First-principles data

We ran PBEsol on monoclinic CoMoNi₂Si₄W (#8) and found that its bulk modulus is 196 GPa.
When the (101̄0) facet of trigonal strontium phosphide (Sr₃P₂) (#164) (13.2 Å thick film) is calculated with r2SCAN, the electron affinity is 3.0 eV.
We ran vdW-DF3-opt2 on a 2D slab of trigonal lanthanum tin iodide (La₂SnI₂) (#164) (3-layer) and found that its calculated band gap is 0.2 eV.
We ran PBEsol+DMFT on a neutral iridium monovacancy (site 3 of 4) in tetragonal intermetallic Nb₂CrIr₉ (#123) (48 atoms/cell) and found that its largest lasting moment of a d shell in the paramagnet is 1.404 μB and its largest instantaneous moment of a d shell is 2.463 μB.
When monoclinic Al₅Ga₂InSe₄Te₄ (#6) is calculated with rev-vdW-DF2, the volume is 29 Å³ per atom.
We ran HSE06 on the (100) facet of tetragonal tantalum molybdenum silicide (Ta₂MoSi₂) (#127) (13.1 Å thick film) and found that its calculated band gap is 0.0 eV.
We ran HSEsol on tetragonal MgSiTe₄Tl₂ (#121) and found that its calculated band gap is 1.1 eV.
We ran HISS on InBiO4 (Cmmm) and found that its calculated band gap is 1.7 eV.
We ran PBEsol on Au substituting for Pd in La4PdZn (P4/mcc) (1 in 4) and found that its lattice constant a is 7.451 Å, its lattice constant c is 5.967 Å, its mean distance from the doped site to its 10 nearest neighbours is 3.129 Å and its change in volume per atom is 0.265 %.
We ran PET-OMAD-S (machine-learned potential) on tetragonal CdLi₂Se₄Si (#121) and found that its bulk modulus is 37 GPa.
When cadmium incorporated on the silver sublattice in trigonal silver titanium fluoride (Ag₂TiF₆) (#162) (1 out of 6) is calculated with HSE06, the calculated widest gap near the Fermi level is 3.611 eV and the calculated gap between filled and empty levels is 0.000 eV.
Experimentally, TiN (Fm-3m) has a volume of 9.51 Å³/atom (diffraction). We ran PBEsol on titanium nitride (TiN) and found that its volume is 9 Å³ per atom.
When gallium incorporated on the silicon sublattice in tetragonal calcium rhodium silicide (CaRh₂Si₂) (#139) (1 out of 10) is calculated with r2SCAN, the substitution energy is 0.5 eV.
We ran AM05 on the (100) facet of tetragonal magnesium lanthanum indium silicide (Mg₂LaInSi) (#107) (6.6 Å thick film) (remark: doubtful: it includes the strain energy of another functional's geometry) and found that its surface energy is 1.1 J/m².
We ran AK13 on monoclinic hafnium sulfide (HfS₂) (#12) (remark: doubtful) and found that its mean electron effective mass is 0.68 electron masses.
When VNi2Ga (Fm-3m) is calculated with r2SCAN, the refractive index at 193 nm is 1.678.
We ran HSE12 on a neutral arsenic monovacancy in orthorhombic Al₄As₂NP (#25) (32 atoms/cell) and found that its density of states within about 0.4 eV of the Fermi level is 0.090 states/eV per atom.
As measured, LiAs (P21/c) has a volume of 18.01 Å³/atom (diffraction). We ran PBEsol on monoclinic lithium arsenide (LiAs) (#14) and found that its volume is 18 Å³ per atom.
When trigonal strontium magnesium hydride (Sr₂MgH₆) (#164) is calculated with RPA@r2SCAN, the formation energy is -0.5 eV per atom.
We ran r2SCAN on tetragonal Ga₄NbO₁₆P₂V (#82) and found that its volume is 17 Å³ per atom.
When a neutral silicon monovacancy (next to 2 Ge, 1 Si and 1 Sn) in triclinic Ge₃Si₄Sn₅ (#1) (vs. pure elements, 24 atoms/cell) is calculated with TM (remark: doubtful: it includes the strain energy of another functional's geometry), the formation energy is 1.1 eV.
We ran HISS on a neutral B interstitial in CaPt2 (P63/mmc) (36-atom cell) and found that its density of states within about 0.4 eV of the Fermi level is 0.355 states/eV per atom.
We ran MS-B86bl on hexagonal zirconium aluminum arsenide (Zr₆AlAs₂) (#189) and found that its volume is 20 Å³ per atom.
We ran r2SCAN on the (010) facet of orthorhombic strontium rhodium boride (SrRh₂B₂) (#70) (7.0 Å thick film) and found that its surface energy is 1.6 J/m².
We ran PBEsol on monoclinic ruthenium rhodium chromium phosphide (RuRhCr₂P₄) (#6) (remark: not the ground state) and found that its mean distance from Cr to its 10 nearest neighbours is 2.523 Å.
When a neutral lead monovacancy in tetragonal zirconium lead oxide (Zr₂PbO₂) (#139) (vs. pure elements, 25 atoms/cell) is calculated with PET-OMAD-S (machine-learned potential), the formation energy is 1.7 eV.
We ran vdW-DF-cx on Fe substituting for Mo in La2MoO5 (I4/m) (1 in 4) (remark: doubtful: it includes the strain energy of another functional's geometry) and found that its substitution energy is 1.2 eV.
When the (112̄0) facet of rhombohedral francium ruthenium fluoride (FrRuF₆) (#166) (4.1 Å thick film) is calculated with PBEsol, the largest spin moment on one atom is 1.721 μB.
When rhombohedral tantalum ruthenium nickel silicide (Ta₂RuNiSi₂) (#160) is calculated with r2SCAN, the hole mass (harmonic mean over directions) is 0.669 m_e.
When Bi substituting for Mg in RbKMgCl4 (I4mm) (1 in 5) is calculated with DD-RSH-CAM, the calculated gap between filled and empty levels is 3.849 eV, the net spin moment of the cell is 1 μB and the largest spin moment on one atom is 0.394 μB.
When cubic intermetallic YScInAl (#216) is calculated with LDA, the density of states within about 0.2 eV of the Fermi level is 0.495 states/eV per atom.
We ran LDA on a neutral selenium monovacancy (site 6 of 6) in rhombohedral Cd₇Se₆Te (#160) (vs. pure elements, 42 atoms/cell) and found that its formation energy is 2.8 eV.